First-principles data

In₂Si₂O₇ [C2/m, #12], (001) in-plane biaxial strain of +2%
functional: GW (G0W0@PBE)
computed smallest direct gap: 4.748 eV

SrCa₂F₆ [P3̄m1, #164], (0001) in-plane biaxial strain of -2.4%
functional: PET-MAD-S 1.6 (machine-learned potential)
volume: 14 Å³ per atom

SnGe₄C [P2₁, #4]
functional: PBEsol
volume: 20 Å³ per atom

MnCr2TiO6 [R3]
functional: PET-OMat-S (machine-learned potential)
shear modulus (Hill average): 84.02 GPa
Young's modulus (Hill average): 217.1 GPa
elastic constant C11: 304.4 GPa
elastic constant C12: 129.6 GPa
elastic constant C13: 112.8 GPa
elastic constant C33: 256.9 GPa

face-centered cubic Ni
functional: rev-vdW-DF2
magnetic moment: 0.6 μB per atom
experiment: saturation moment per atom = 0.6 μB (bulk)

TlGaPAs [Ima2, #46]
functional: MACE-MPA-0 (machine-learned potential)
formation energy: -0.1 eV per atom

LiAlPCl [R3m]
functional: LDA
formation energy: -0.3 eV per atom

Cd₅BeS₃Se₃ [P3m1, #156]
functional: PBEsol
hole mass (harmonic mean over directions): 0.289 m_e
shear modulus (Hill average): 17.49 GPa
Young's modulus (Hill average): 47.73 GPa
elastic constant C11: 81.49 GPa
elastic constant C12: 44.59 GPa

zinc-blende CuCl, -2% axial strain in the [001] direction
functional: MACE-MPA-0 (machine-learned potential)
energy relative to the unstrained cell: 0.401 meV/atom
uniaxial stress, positive in tension: -0.312 GPa

Fe₂CoNi [Fm3̄m, #225]
functional: revPBE
magnetic moment: 2.0 μB per atom

rutile SnO₂ [P4₂/mnm, #136], (001) in-plane biaxial strain of +2%
functional: rigid-ion Morse (force field)
volume: 12 Å³ per atom
experiment: unstrained SnO2 (P42/mnm): volume = 11.91 Å³/atom (diffraction)

Co₃NiCu [R3m, #160], +0.8% axial strain in the [0001] direction
functional: EAM (force field)
volume: 11 Å³ per atom

SrTiO₃ [P4mm, #99], pressurized to 5 GPa
functional: PBEsol
remark: without LO-TO splitting
highest zone-center phonon: 565 cm⁻¹
experiment: SrTiO3 (cubic perovskite, Pm-3m) at ambient pressure: highest zone-centre phonon = 546 cm⁻¹ (earlier experimental reports)

crednerite (CuMnO₂)
functional: PBE
remark: not the ground state
largest spin moment on one atom: 3.724 μB
experiment: ordered moment = 3.03 μB (for Mn, roughly, at 4 K, by neutron diffraction, on a powder)

ordered CdS₀.₅Se₀.₅ [P3m1, #156]
functional: PBEsol
remark: without LO-TO splitting
highest zone-center phonon: 264 cm⁻¹

PbSi7C8 [P3m1], -2% uniaxial strain along [0001]
functional: PBE+D3(BJ)
remark: doubtful: the gap is so narrow that the bands may be crossed or inverted
computed smallest direct gap: 1.676 eV

high-temperature BaGeO₃
functional: WC
volume: 17 Å³ per atom

ordered Mg₀.₇₅Zn₀.₂₅O [Pm3̄m, #221], sheared by +2.25% between the [001] and [110] axes
functional: GW (G0W0@PBEsol)
computed smallest direct gap: 5.442 eV

Mn₂PI [P3m1, #156]
functional: PET-OMat-S (machine-learned potential)
remark: not the ground state; doubtful: it relaxed to a cell whose proportions differ from the given one's by over 8%
bulk modulus: 18 GPa

Ruddlesden-Popper Ba₃Zr₂S₇ [I4/mmm, #139]
functional: PBEsol
formation energy: -1.9 eV per atom

TiSiC₂ [P3m1, #156], -1.6% axial strain in the [11̄00] direction
functional: PBE
mean transverse strain: 0.402 %

LiMnOS [R3m, #160], pressurized to 8 GPa
functional: PBE
density of states within about 0.2 eV of the Fermi level: 0.494 states/eV per atom
mean Fermi velocity: 2.417 10⁵ m/s
spin polarisation near the Fermi level: -19.27 %
largest spin moment on one atom: 2.293 μB

HfPb₅C₃Ge₃ [P3m1, #156], pressurized to 2 GPa
functional: PBEsol
change in volume: -2.950 %

AgLiO [Pmmm, #47], pressurized to 2.5 GPa
functional: PBEsol
computed band gap: 0.0 eV